Simulation summary

Formula; Symmetry; Case; Functional; Remark; Result; lab value
U2RuGa8; P4/mmm; -; PET-OMat-S (machine-learned potential); not the ground state; atomic volume 18.8 Å3/atom; volume 18.53 Å³/atom (diffraction)
TaCrSi3C5; P3m1; -; r²SCAN; -; ΔE_f -0.07 eV per atom; -
WRhNi2; I4/mmm; -1.5% biaxial strain in the (100) plane, other dimensions held; MACE-MPA-0 (machine-learned potential); -; "E_strain 11.48 meV per atom; half-trace of the in-plane stress tensor (compression negative) -9.946 GPa"; -
Sr2ZrPt3Sb4; P-4m2; -; GGA-PBEsol; -; atomic volume 23.8 Å3/atom; -
MgCd2ZnTe4; P3m1; -; r²SCAN; -; "density ρ 5.159 g cm⁻³; nearest-neighbor distance averaged over all atoms 2.755 Å; unit-cell edge length a 4.529 Å; c-axis lattice parameter 14.95 Å; ⟨d⟩ from the Cd site to its 4 NNs 2.820 Å"; -
Mn2IrRh2PtAl2; P-4m2; P-4m2 order with 67% unlike pairs; HSE; -; "D(E) averaged from about 0.4 eV below to about 0.4 eV above E_F 0.142 states/eV per atom; spin polarization near the Fermi level 22.05 %; maximum local spin moment 4.180 μB"; -
stannite-type Cu2CdGeTe4; -; +1% axial strain in the [001] direction; HSE; -; theoretical bandgap 0.66 eV; -
PdPtCu2O4; P2/m; -; WC; -; D(E) averaged from about 0.2 eV below to about 0.2 eV above E_F 0.751 states/eV per atom; -
GdOH; R-3m; (0001) biaxial strain, ε = -1.5%; r²SCAN; -; magnetic moment 2.33 μB/atom; -
NbCrN; P4/nmm; +1% axial strain in the [110] direction; MACE-MPA-0 (machine-learned potential); -; atomic volume 11.4 Å3/atom; unstrained NbCrN (P4/nmm): volume 11.36 Å³/atom (diffraction)
La4ZnPdN4; Cmmm; -; SevenNet-0 (machine-learned potential); without LO-TO splitting; ω_max(Γ) 435 cm⁻¹; -
ZnSiO3; R32; -; PBEsol+D3; doubtful; directionally averaged hole effective mass (harmonic mean) 1.283 m_e; -
VF4; P21/c; spins alternating (001) planes; rev-vdW-DF2; -; "maximum local spin moment 0.912 μB; total energy referenced to the ferromagnetically initialised calculation -11.39 meV per V atom"; -
Ti4PtS10; C2/m; (001) biaxial strain, ε = +1%; rev-vdW-DF2; -; "E_strain 1.488 meV per atom; half-trace of the in-plane stress tensor (compression negative) 1.433 GPa"; -
CaSb; P6_3/mmc; (0001) biaxial strain, ε = +4.5%; GGA-PBEsol; doubtful: the k-mesh, or the interpolation on it, may be too coarse; atomic volume 33.7 Å3/atom; -
ordered PbS0.25Se0.25Te0.5; I4/mmm; -; HSE; -; ΔE_f -0.48 eV per atom; -
Ta3Pb; I-42m; -; r²SCAN; -; "density ρ 15.54 g cm⁻³; nearest-neighbor distance averaged over all atoms 2.784 Å; unit-cell edge length a 10.61 Å; c-axis lattice parameter 5.697 Å; ⟨d⟩ from the Pb site to its 9 NNs 2.934 Å"; -
Y3C2; R-3m; (11-20) biaxial strain, ε = -1.6%; SevenNet-0 (machine-learned potential); -; "E_strain 4.336 meV per atom; half-trace of the in-plane stress tensor (compression negative) -2.117 GPa"; -
ordered In0.2Al0.8P0.2Sb0.8; R3m; -; MACE-MPA-0 (machine-learned potential); -; B_0 52 GPa; -
Fe2Ni9Sn; P4/mmm; -; MACE-MPA-0 (machine-learned potential); -; "Hill shear modulus 90.27 GPa; Young's modulus (Voigt–Reuss–Hill average) 234.4 GPa; second-order elastic constant C11 277.5 GPa; second-order elastic constant C12 152.8 GPa; second-order elastic constant C13 152.9 GPa; second-order elastic constant C33 269.2 GPa"; -
MnCu2Zn; P4/mmm; (001) biaxial strain, ε = -1%; HSE; -; magnetic moment 0.00 μB/atom; -
MgY3Al2; P4/mmm; -; HSE; -; ΔE_f -0.39 eV per atom; -
fluorite-type germanium oxide; -; -; HSE06+D3(BJ); doubtful: it includes the strain energy of another functional's geometry; ΔE_f -1.06 eV per atom; GeO2 (phase not stated): formation enthalpy -535 kJ/mol
MnFeCo3Ni2Pd; P-1; -; HSE; -; magnetic moment 1.87 μB/atom; -